Simulation summary

rhombohedral BiLaSbY [#160] (+2% axial strain in the [11-20] direction) was studied in HISS+SOC, where its calculated band gap equals 0.00 eV.

monoclinic C6H7NO3 [#11] was studied in HISS, where its calculated band gap equals 4.95 eV.

Within PBEsol, rhombohedral calcium carbonate (CaCO3) [#155] is found to have a calculated band gap of 5.04 eV.

Within HSE06, orthorhombic Al2GeP4Sn [#38] (Amm2-ordered, unlike-pair fraction 0%) is found to have a calculated band gap of 0.00 eV.

TiVB2 [Pmc21] (at 15 GPa) was studied in MS2, where its calculated band gap equals 0.00 eV.

Within HSEsol, monoclinic Ni5O3S5 [#8] is found to have a calculated band gap of 0.00 eV.

rhombohedral Co4Ag intermetallic [#166] was studied in HSE06, where its calculated band gap equals 0.00 eV.

Within LDA, trigonal InYAl2N4 (indium yttrium aluminum nitride) [#156] (ε_biax = -1.5% in the (0001) plane) is found to have a calculated band gap of 1.31 eV.

Within DD-RSH-CAM, trigonal In2HfCl6 (indium hafnium chloride) [#164] is found to have a calculated band gap of 4.54 eV.

Within sX-LDA, Mg4CdS4Te [I4/m] is found to have a calculated band gap of 1.55 eV.

orthorhombic TaRh2 intermetallic [#71] was studied in r²SCAN, where its calculated band gap equals 0.00 eV.

orthorhombic CHf4N3 [#65] (constrained to the Ti4CN3 lattice) was studied in HSE06, where its calculated band gap equals 0.00 eV.

triclinic C10H14O4Pt [#2] (P = 4 GPa) was studied in HSE06+D3(BJ), where its calculated band gap equals 3.37 eV.

orthorhombic Ga4GeSb2Te [#42] (Fmm2 site ordering) was studied in MN15, where its calculated band gap equals 1.65 eV.

Within PBEsol, trigonal Hg3Mg3S2Te4 [#156] is found to have a calculated band gap of 0.00 eV.

Experimentally, unstrained InSe (P-6m2) has a band gap of 1.31 eV (4 K, near-band-edge photoluminescence peak). Within evGW0@r2SCAN, ε-indium monoselenide [#187] (+1.2% axial strain in the [11-20] direction) is found to have a calculated band gap of 1.36 eV.